Computed values

- Th2CN (10-17) surface [R-3m, no. 166]: r2SCAN E_vac − E_F 2.23 eV
- CdI (100) surface [C2/m, no. 12]: r2SCAN+D4 surface formation energy 0.10 J m-2
- ThCr2Si2-type BaRh2As2 (001) surface: PBE surface formation energy 0.52 J m-2
- GaAs with 30% GaP, doped with 10^19.24 cm⁻³ Mg, grown at 1000 °C with anion share 0.8 and 10^−2 bar of hydrogen, annealed at 500 °C: r2SCAN (remark: in holes, at the solubility limit) doping limit in cm⁻³ (log10) 19.82
- RbNaMg2H6 [P4/mmm]: r2SCAN, of the electrons alone real part of the refractive index 1.836, birefringence Δn 0.007
- Cr³⁺ in K2LiAlF6 at P = 4 GPa: embedded-cluster CASCI(3,5) on r2SCAN orbitals ²E level 1.949 eV, ⁴T_2 absorption 1.913 eV, ⁴T_2 Stokes shift 0.331 eV, emitted photon energy 1.582 eV
- Nd4PO4Cl [P-3m1, no. 164]: HSE06 (remark: 4f levels left out) calculated minimum direct band gap 1.65 eV
- CsBaSrPt [P3m1, no. 156]: r2SCAN+rVV10 formation energy from the elements -0.44 eV per atom
- La2Ru2Ag (105) surface [I4/mmm, no. 139]: PBE (remark: perhaps lowered by a distortion) surface formation energy 0.15 J m-2
- orthorhombic perovskite cadmium metastannate: HSE06 calculated energy gap 2.57 eV; vs experiment: optical gap 3.0 eV (at an unstated temperature)
- chalcopyrite zinc silicon phosphide (110) surface [I-42d, no. 122]: r2SCAN+rVV10 ionization potential (semilocal DFT) 5.63 eV, depth of the conduction band minimum below the vacuum level in semilocal DFT 4.18 eV
- TlBiO3 [R3c]: r2SCAN formation energy from the elements -1.00 eV per atom
- HfO2: monoclinic HfO2 with 1 Si and 2 H added, and 1 Hf and 1 O removed, in charge state −2, structure 7ef6f2: PBEsol energy change from the start -2.33 eV
- vacancy-ordered double perovskite potassium hexabromostannate [Fm-3m, no. 225]: r2SCAN+rVV10 formation energy from the elements -1.35 eV per atom; vs experiment: K2SnBr6 (phase not stated): formation enthalpy -1218 kJ/mol, or -1.4026 eV/atom (298 K)
- NV⁻ (cap: Ge+Ge) in 3C-SiC (¹³C: 2.955%, ²⁹Si: 0.5%) at strain ε = (0, +0.6, 0)%: r2SCAN broken-symmetry total energies triplet-to-singlet excitation energy 0.15 eV
- TlGa4As3S2 [P-4m2, no. 115]: HSE06 calculated energy gap 1.20 eV